First-principles data

Calculations on YCl (C2/m) with optPBE-vdW yield a calculated E_gap of 0.00 eV.

Calculations on KYO2 (P63/mmc) with LDA yield a static dielectric constant of 12.9.

Calculations on Ba2CdSeO6 (Fm-3m) with PET-OMAD-S (machine-learned potential) (remark: without LO-TO splitting) yield an ω_max(Γ) of 675 1/cm.

Calculations on Sb5AlN3P3 (P3m1) (on the lattice of In5AlN3P3) with LAK yield a D(E) averaged from about 0.4 eV below to about 0.4 eV above EF of 0.325 states/eV per atom.

With GGA-PBEsol, we obtain for AgRh4Ti5 (P4/mmm) a single-crystal elastic constant C33 of 238.9 GPa, a single-crystal elastic constant C44 of 56.97 GPa, a Poisson's ratio from the Hill-averaged bulk and shear moduli of 0.368, a vL (polycrystal) of 5.467 km s⁻¹, a polycrystalline shear wave velocity of 2.498 km s⁻¹ and an elastic-constant Debye temperature TD of 340.8 K.

With r²SCAN, we obtain for Li2NaZnF6 (Fm-3m) a calculated E_gap of 0.00 eV.

With HSE06, we obtain for MgCdSSe (Pmm2) (at 1.5 GPa) a calculated direct gap Eg,dir of 2.721 eV.

With r²SCAN+rVV10, we obtain for ZnRh3 (I4/mmm) a formation energy from the elements of -0.19 eV/atom.

Calculations on dolomite-type SrMgC2O6 with GGA-PBEsol (remark: without LO-TO splitting) yield an ω_max(Γ) of 1437 1/cm.

Calculations on ScGa3Al2N6 (P-4m2) with r²SCAN yield a lowest zone-center optical phonon frequency (negative if imaginary) of 103.3 1/cm, an average lattice thermal conductivity at room temperature of 66.40 W/m-K, a κph(300 K) perpendicular to the c axis of 84.81 W/m-K, a c-axis κ_lat at room temperature of 29.56 W/m-K and an orientation-averaged phonon thermal conductivity at room temperature for isotopically pure material of 70.07 W/m-K.

With GGA-PBEsol, we obtain for PtNi4Al5 (P4/mmm) an intrinsic resistivity at 300 K of 11.0 μΩ·cm.

Calculations on Ta (Im-3m) (+2.4% uniaxial strain along [111], other dimensions held) with GGA-PBEsol yield a D(E) averaged from about 0.2 eV below to about 0.2 eV above EF of 1.381 states/eV per atom, a Fermi-surface average of vF of 5.820 10⁵ m/s, a direction-averaged Drude plasma frequency of 8.858 eV, an ab-plane unscreened plasma frequency of 8.856 eV, an intraband plasma energy for polarisation parallel to the c axis of 8.862 eV and a ⟨ρλ⟩ (orientational average) of 4.204 10⁻¹⁶ Ω m². In the lab, unstrained Ta (Im-3m) shows a plasma energy of 6.2 eV and a plasma energy of 7.2 eV (295 K, Drude fit).